1. CdCl₂ (cadmium chloride) (R3̄m), two-dimensional crystal, 4 layers: WC VBM depth below vacuum 7.9 eV
2. Hf₃CN₂ (P3̄m1), neutral V_Hf defect (next to 3 C and 3 N), 24-atom cell: GGA-PBE mean outward relaxation of the nearest neighbours around the defect 0.095 Å, greatest distance moved by any host atom 0.123 Å
3. monoclinic KO₃Cl, (010) facet, 11.2 Å film: revTPSS VBM depth below vacuum 6.7 eV
4. FeB-type titanium monosilicide (Pnma): GGA-PBEsol (remark: doubtful: it includes the strain energy of another functional's geometry) formation energy from the elements -0.8 eV atom⁻¹ [experimental value: formation enthalpy = -164.6 kJ/mol (298 K)]
5. YScInN3 (Imm2), (010) surface, 9.4 Å film: GGA-PBEsol electron affinity χ 2.7 eV
6. MnB₂ (manganese diboride) (P6/mmm), neutral Hᵢ defect, 24-atom cell: GGA-PBEsol greatest distance moved by any host atom 0.078 Å
7. CrAs, (010) film, about 7 Å thick, with Sb for the outermost As: r²SCAN work function Φ 5.0 eV
8. MgAu2Al (P63/mmc): GGA-PBE a 4.412 Å, cell length c 8.713 Å, crystallographic density D_x 10.06 g cm⁻³, ⟨d_NN⟩ 2.723 Å, minimum atomic pair distance r_min 2.658 Å
9. MoSeTe (Cm): rev-vdW-DF2 formation energy from the elements -0.4 eV atom⁻¹
10. CsLiBr₂ (P4/nmm), (100) facet, 13.1 Å film: GGA-PBE specific surface energy 0.1 J/m^2
11. Cd₂AsCl (P3m1), Cu_Cd defect (3-fold site), under -1.2% of biaxial strain in the (0001) plane (on the ordered crystal's own axes), 5.56% Cu: HSE net spin magnetic moment per cell 2.995 μB, highest spin moment of any atom 0.202 μB
12. 4H-copper, (0001) facet, 14.7 Å film: GGA-PBE specific surface energy 1.3 J/m^2 [experimental value: Cu (Fm-3m): mean surface energy = 1.72 J/m² (polycrystal)]
13. Cr₃Ga (Pm3̄n), Zn_Ga defect, 1 in 8: GGA-PBEsol substitution energy 0.9 eV
14. SnOS (P2₁3), N_O defect, 1 in 16: GGA-PBE a 5.809 Å, average distance from the dopant site to its 3 nearest neighbors 2.169 Å, relative change in volume per atom 0.104 %
15. W₂S₃Te (Pmn2₁), two-dimensional crystal, 1 layer: PBE+D3(BJ) (remark: doubtful) electron affinity χ 3.2 eV
16. Ga₂AuBi₃ (P6/mmm), (112̄0) facet, 8.2 Å film: GGA-PBEsol specific surface energy 0.4 J/m^2
17. Ge₂Sb₂Se₂Te₃ (Cm): LDA V/N 28 Å3/atom
18. Ba2CaWO6 (I4/m): HSE calculated largest E_g near the Fermi energy 4.349 eV, calculated gap between the highest occupied and lowest unoccupied levels 4.349 eV [experimental value: band gap = 3.6 eV (powder, diffuse reflectance)]
19. ZnGa2S4 (I-42m), (101) surface, 9.3 Å film: GGA-PBEsol calculated min. direct gap 2.057 eV
20. BiSbTe₃, two-dimensional crystal: GGA-PBEsol electron affinity χ 4.4 eV
21. MgZn₄S₅ (Imm2), (100) facet, 7.6 Å film: LDA (remark: doubtful: it includes the strain energy of another functional's geometry) specific surface energy 0.7 J/m^2
22. CaCdBr₄ (C2/m), two-dimensional crystal, 1 layer: LDA electron affinity χ 4.4 eV
23. Mo₄S₃Te₅ (Cm), neutral Teᵢ defect, 24-atom cell: optB88-vdW calculated gap between the highest occupied and lowest unoccupied levels 0.113 eV
24. 1T-hafnium diselenide, Sb_Se defect, 1 in 18: PBE+D3(BJ) a 3.718 Å, cell length c 6.085 Å, average distance from the dopant site to its 3 nearest neighbors 2.876 Å, relative change in volume per atom -0.454 %
25. RuIr₂Si₆ (P3̄m1): LAK DOS within ~0.4 eV of E_F 0.410 states/eV per atom
26. tsumoite (bismuth monotelluride), neutral Bᵢ defect, 36-atom cell, Bi-rich: LDA (remark: doubtful: it includes the strain energy of another functional's geometry) E_form 3.2 eV
27. In₂SbAs (P4̄m2): GGA-PBEsol highest Γ-point phonon frequency of the simulation cell 198.1 cm^-1, energy relative to the composition-weighted average of InAs and InSb in their F4̄3m forms 20.79 meV atom⁻¹
28. Pd₂SnGe (Pmn2₁), (100) facet, 3.6 Å film: LDA (remark: doubtful) DOS within ~0.2 eV of E_F 0.768 states/eV per atom
29. SrPdPtAs₂ (P4/nmm), (110) facet, 4.4 Å film: GGA-PBE calculated energy gap 0.0 eV
30. HfSnO₄ (I4₁/amd), Sb_Hf defect, 1 in 4: GGA-PBE a 6.845 Å, cell length c 6.933 Å, average distance from the dopant site to its 8 nearest neighbors 2.310 Å, relative change in volume per atom 1.409 %
31. Cd₃S₂Se (Imm2), (100) facet, 8.4 Å film: LDA electron affinity χ 4.7 eV
32. LiGaO₂ (lithium gallate) (P4/mmm): PBE+D3 calculated energy gap 0.6 eV [experimental value: LiGaO2 (orthorhombic, Pna21): band gap = 5.6 eV]